[PBEsol] CaRh2O6 (space group P-31m): net magnetic moment μ = 0.2 μ_B/atom
[PBEsol] V4Fe (space group I4/m), 6 GPa: wavenumber of the lowest-lying optical phonon at the Brillouin zone centre (negative if imaginary) = 199.0 cm-1
[LDA] NaSrBi (space group F-43m) (remark: doubtful): reciprocal of the direction-averaged inverse hole effective mass = 2.944 m_0
[LDA] CsTl2I3 (space group P-3m1), on the lattice of CsK2I3: wavenumber of the lowest-lying optical phonon at the Brillouin zone centre (negative if imaginary) = 36.90 cm-1
[rVV10] Re2S3Te (space group Pm): enthalpy of formation = -0.3 eV/atom
[vdW-DF3-opt1] palmierite-type Ba3V2O8, 8 GPa: atomic volume = 14 Å^3/atom; vs experiment: Ba3V2O8 (R-3m) at ambient pressure: volume = 15.70 Å³/atom (diffraction)
[r2SCAN] AgIn4AlTe8 (space group P-42m): lattice constant a = 6.278 angstrom, unit-cell parameter c = 12.55 angstrom, crystal density = 5.420 g/cm³, average distance from each atom to its closest neighbor = 2.734 angstrom
[PBEsol] TaW2Nb (space group F-43m): Poisson's ratio (Voigt–Reuss–Hill average) = 0.352, longitudinal wave velocity of the polycrystalline aggregate = 4.803 km/s, isotropic aggregate V_S = 2.297 km/s, Debye temperature from elastic constants = 302.3 K
[AM05] Cs2TlCl3 (space group Immm): enthalpy of formation = -1.6 eV/atom
[r2SCAN] ZrAuIn (space group P6_3mc): lattice constant a = 4.592 angstrom, unit-cell parameter c = 6.924 angstrom, crystal density = 10.59 g/cm³, average distance from each atom to its closest neighbor = 2.785 angstrom
[HSE06] Sc2RuPt (space group P4/mmm), (100) in-plane biaxial strain of +2% (remark: without LO-TO splitting): highest-frequency Γ mode without LO–TO splitting = 330 cm-1
[PBEsol] Mg2Sc2MoWO8 (space group C2/m), +0.75% uniaxial strain along [010] (remark: not the ground state; without LO-TO splitting): highest-frequency Γ mode without LO–TO splitting = 661 cm-1